Calculated properties

Compound & Symmetry & measured & Functional & Result \\
\hline
Ti2OsRu3Si2 & Pn-3m & - & r2SCAN & density 10.03 g cm⁻³; average distance from each atom to its closest neighbor 2.589 Å; unit-cell edge length a 5.978 Å; average distance d$_{avg}$ from Ru to the 8 nearest atoms 2.589 Å; average distance d$_{avg}$ from Os to the 8 nearest atoms 2.589 Å \\
Rb$_2$SrZn$_2$Se$_4$ & C2/m, #12 & - & r2SCAN & density 4.370 g cm⁻³; average distance from each atom to its closest neighbor 2.744 Å; unit-cell edge length a 16.35 Å; lattice parameter b 4.235 Å; unit-cell edge length c 8.281 Å; lattice parameter β (conventional cell) 110.8 ° \\
Nb$_2$CrFe$_2$Ru & C2/m, #12 & - & PBEsol & density 9.362 g cm⁻³; average distance from each atom to its closest neighbor 2.507 Å; unit-cell edge length a 8.140 Å; lattice parameter b 4.847 Å; unit-cell edge length c 4.816 Å; lattice parameter β (conventional cell) 122.7 ° \\
Sr$_3$PbO$_5$ & P-43m, #215 & - & HSE06 & density 5.442 g cm⁻³; average distance from each atom to its closest neighbor 2.279 Å; unit-cell edge length a 5.516 Å; average distance d$_{avg}$ from Sr to the 6 nearest atoms 2.604 Å \\
TiSi$_3$O$_8$ & P3m1, #156 & - & HSE06 & density 1.947 g cm⁻³; average distance from each atom to its closest neighbor 1.621 Å; unit-cell edge length a 5.355 Å; unit-cell edge length c 8.931 Å; average distance d$_{avg}$ from Si to the 4 nearest atoms 1.613 Å; average distance d$_{avg}$ from Ti to the 4 nearest atoms 1.774 Å \\
Mg$_2$ZrTiO$_6$ & P2$_1$/c, #14 & - & HSE06 & density 4.460 g cm⁻³; average distance from each atom to its closest neighbor 1.983 Å; unit-cell edge length a 5.171 Å; lattice parameter b 5.365 Å; unit-cell edge length c 9.188 Å; lattice parameter β (conventional cell) 124.0 ° \\
Mg2GeO4 & Pnma & density 4.029 g/cm³ (olivine, single crystal, 298 K), a = 10.304, b = 6.032, c = 4.913 Å (on the paper's own axes) & r2SCAN & density 4.054 g cm⁻³; average distance from each atom to its closest neighbor 1.844 Å; unit-cell edge length a 10.27 Å; lattice parameter b 6.013 Å; unit-cell edge length c 4.912 Å; average distance d$_{avg}$ from Ge to the 4 nearest atoms 1.766 Å \\
Fe$_4$CoGa & Cm, #8 & - & r2SCAN & density 8.178 g cm⁻³; average distance from each atom to its closest neighbor 2.445 Å; unit-cell edge length a 8.637 Å; lattice parameter b 4.049 Å; unit-cell edge length c 5.017 Å; lattice parameter β (conventional cell) 125.4 ° \\
Sn$_4$Ge$_4$Se$_7$S & P1, #1 & - & r2SCAN+rVV10 & density 5.564 g cm⁻³; average distance from each atom to its closest neighbor 2.580 Å; unit-cell edge length a 4.560 Å; lattice parameter b 7.877 Å; unit-cell edge length c 11.22 Å; average distance d$_{avg}$ from S to the 3 nearest atoms 2.514 Å \\
Nb$_4$NiPdS$_8$ & P-1, #2 & - & r2SCAN & density 5.500 g cm⁻³; average distance from each atom to its closest neighbor 2.428 Å; unit-cell edge length a 6.627 Å; lattice parameter b 6.783 Å; unit-cell edge length c 6.904 Å; average distance d$_{avg}$ from Pd to the 6 nearest atoms 2.511 Å \\
Ta$_3$NbAs$_2$P$_2$ & Cm, #8 & - & r2SCAN & density 10.59 g cm⁻³; average distance from each atom to its closest neighbor 2.555 Å; unit-cell edge length a 12.07 Å; lattice parameter b 3.380 Å; unit-cell edge length c 6.794 Å; lattice parameter β (conventional cell) 106.5 ° \\
Pd$_4$Cd$_4$Ag & Imm2, #44 & - & r2SCAN & density 10.55 g cm⁻³; average distance from each atom to its closest neighbor 2.832 Å; unit-cell edge length a 4.010 Å; lattice parameter b 8.845 Å; unit-cell edge length c 8.726 Å; average distance d$_{avg}$ from Ag to the 12 nearest atoms 2.913 Å \\
Mg$_4$La$_2$PdPt & Amm2, #38 & - & r2SCAN & density 5.946 g cm⁻³; average distance from each atom to its closest neighbor 2.842 Å; unit-cell edge length a 8.324 Å; lattice parameter b 4.336 Å; unit-cell edge length c 10.47 Å; average distance d$_{avg}$ from Pd to the 9 nearest atoms 2.908 Å \\
Zr$_4$Cu$_3$AuAlGa$_3$ & R3m, #160 & - & r2SCAN & density 7.407 g cm⁻³; average distance from each atom to its closest neighbor 2.599 Å; unit-cell edge length a 8.557 Å; unit-cell edge length c 10.48 Å; average distance d$_{avg}$ from Au to the 8 nearest atoms 2.685 Å; average distance d$_{avg}$ from Cu to the 8 nearest atoms 2.600 Å \\
Ni$_7$PdSe$_8$ & P-3m1, #164 & - & r2SCAN & density 7.625 g cm⁻³; average distance from each atom to its closest neighbor 2.470 Å; unit-cell edge length a 7.356 Å; unit-cell edge length c 5.340 Å; average distance d$_{avg}$ from Pd to the 8 nearest atoms 2.613 Å; average distance d$_{avg}$ from Ni to the 8 nearest atoms 2.540 Å \\
Ge4SnSiN8 & R3m & - & PBEsol & density 6.383 g cm⁻³; average distance from each atom to its closest neighbor 1.901 Å; unit-cell edge length a 5.853 Å; unit-cell edge length c 14.45 Å; average distance d$_{avg}$ from Si to the 4 nearest atoms 1.826 Å; average distance d$_{avg}$ from Sn to the 4 nearest atoms 2.102 Å \\
NaLiO$_2$ & Cm, #8 & - & r2SCAN & density 2.544 g cm⁻³; average distance from each atom to its closest neighbor 1.845 Å; average distance d$_{avg}$ from Li to the 5 nearest atoms 2.013 Å; average distance d$_{avg}$ from Na to the 5 nearest atoms 2.355 Å \\
Cd$_2$Al$_8$Sb$_2$AsP$_5$Se$_2$ & Pm, #6 & - & HSE06 & density 3.753 g cm⁻³; average distance from each atom to its closest neighbor 2.427 Å; unit-cell edge length a 7.009 Å; lattice parameter b 4.041 Å; unit-cell edge length c 16.91 Å; lattice parameter β (conventional cell) 97.93 ° \\
YZnAl & P-62m, #189 & - & PBEsol & density 5.116 g cm⁻³; average distance from each atom to its closest neighbor 2.759 Å; unit-cell edge length a 6.944 Å; unit-cell edge length c 4.227 Å; average distance d$_{avg}$ from Y to the 15 nearest atoms 3.248 Å \\
Ir$_3$PtB$_8$ & Fmm2, #42 & - & r2SCAN & density 12.24 g cm⁻³; average distance from each atom to its closest neighbor 1.915 Å; unit-cell edge length a 6.295 Å; lattice parameter b 9.168 Å; unit-cell edge length c 8.067 Å; average distance d$_{avg}$ from Ir to the 8 nearest atoms 2.208 Å \\
CuAgP2Se2 & Pmc21 & - & r2SCAN & density 5.147 g cm⁻³; average distance from each atom to its closest neighbor 2.266 Å; unit-cell edge length a 3.690 Å; lattice parameter b 5.745 Å; unit-cell edge length c 11.91 Å; average distance d$_{avg}$ from Cu to the 4 nearest atoms 2.389 Å \\
Ti$_6$In$_6$P$_2$N & C2/m, #12 & - & r2SCAN & density 6.127 g cm⁻³; average distance from each atom to its closest neighbor 2.437 Å; unit-cell edge length a 5.758 Å; lattice parameter b 9.977 Å; unit-cell edge length c 10.11 Å; lattice parameter β (conventional cell) 101.0 ° \\
Ce$_2$CuPtIn & Pmc2$_1$, #26 & - & r2SCAN & density 9.626 g cm⁻³; average distance from each atom to its closest neighbor 2.826 Å; unit-cell edge length a 3.782 Å; lattice parameter b 7.719 Å; unit-cell edge length c 7.724 Å; average distance d$_{avg}$ from Pt to the 9 nearest atoms 2.964 Å \\
Hf$_7$ZrSi$_2$C$_4$ & Cm, #8 & - & r2SCAN & density 11.04 g cm⁻³; average distance from each atom to its closest neighbor 2.334 Å; unit-cell edge length a 11.12 Å; lattice parameter b 3.381 Å; lattice parameter β (conventional cell) 90.02 °; average distance d$_{avg}$ from Zr to the 2 nearest atoms 2.295 Å \\
La$_2$PtSi & P2$_1$/m, #11 & - & PBEsol & density 8.393 g cm⁻³; average distance from each atom to its closest neighbor 2.757 Å; unit-cell edge length a 5.703 Å; lattice parameter b 4.315 Å; unit-cell edge length c 8.275 Å; lattice parameter β (conventional cell) 103.2 ° \\
ZnGa$_2$S$_2$TeSe & P1, #1 & - & PBEsol & density 4.767 g cm⁻³; average distance from each atom to its closest neighbor 2.379 Å; unit-cell edge length a 5.491 Å; lattice parameter b 5.535 Å; unit-cell edge length c 6.566 Å; average distance d$_{avg}$ from Te to the 3 nearest atoms 2.604 Å \\
Ti$_6$MoNi & I4/mmm, #139 & - & r2SCAN & density 5.783 g cm⁻³; average distance from each atom to its closest neighbor 2.689 Å; average distance d$_{avg}$ from Ni to the 8 nearest atoms 2.647 Å \\
Ti3Ni4Ge2Sn2 & Immm & - & r2SCAN & density 7.531 g cm⁻³; average distance from each atom to its closest neighbor 2.438 Å; unit-cell edge length a 3.923 Å; lattice parameter b 6.506 Å; unit-cell edge length c 13.15 Å; average distance d$_{avg}$ from Sn to the 6 nearest atoms 2.474 Å \\
Ti2TaWCo8Ni4 & Fmm2 & - & PBEsol & density 10.71 g cm⁻³; average distance from each atom to its closest neighbor 2.491 Å; unit-cell edge length a 7.108 Å; lattice parameter b 7.208 Å; unit-cell edge length c 14.13 Å; average distance d$_{avg}$ from Ta to the 12 nearest atoms 2.529 Å \\
Ti$_4$Co$_4$Cu$_4$Ga$_2$AlIn & I-42m, #121 & - & r2SCAN & density 7.645 g cm⁻³; average distance from each atom to its closest neighbor 2.523 Å; unit-cell edge length a 5.934 Å; unit-cell edge length c 11.88 Å; average distance d$_{avg}$ from Al to the 8 nearest atoms 2.504 Å; average distance d$_{avg}$ from In to the 8 nearest atoms 2.678 Å \\
MnCoFePt5Pd2Ni2 & Pm & - & PBEsol & density 15.15 g cm⁻³; average distance from each atom to its closest neighbor 2.589 Å; unit-cell edge length a 4.628 Å; lattice parameter b 2.691 Å; unit-cell edge length c 12.99 Å; lattice parameter β (conventional cell) 90.68 ° \\
LiMgCdScTe$_4$ & C2, #5 & - & PBEsol & density 4.372 g cm⁻³; average distance from each atom to its closest neighbor 2.765 Å; average distance d$_{avg}$ from Cd to the 4 nearest atoms 2.821 Å; average distance d$_{avg}$ from Mg to the 4 nearest atoms 2.793 Å \\